DFT results

Calculations on Cd2Mn3O8 (C2/m) with derived from a Pourbaix diagram (r²SCAN+U, with tabulated energies of ions and oxides) yield a largest thermodynamic driving force for aqueous decomposition at pH 14 over the 0.6 to 1.5 V potential window, normalized per Mn atom of 0.33 eV.